Calculated properties

| Formula | Space group | Case | Functional | Remark | Result | experiment |
|---|---|---|---|---|---|---|
| griceite (LiF) | - | (111)-plane biaxial strain: +0.5% | SCAN | doubtful | hole conductivity effective mass (directional harmonic mean) 2.345 mₑ | - |
| alpha-Zr | - | at 6 GPa | PBEsol | - | V/N 21 A^3/atom | Zr (P63/mmc) at ambient pressure: volume 23.28 Å³/atom (diffraction) |
| VNbC2 | P-6m2 | - | AM05 | - | density of states N(E) averaged over approximately EF ± 0.2 eV 0.574 states/eV per atom; mean carrier speed at the Fermi energy 4.497 10⁵ m/s | - |
| ordered Mg0.5Cd0.5Se | P-4m2 | - | LDA | - | V/N 27 A^3/atom | - |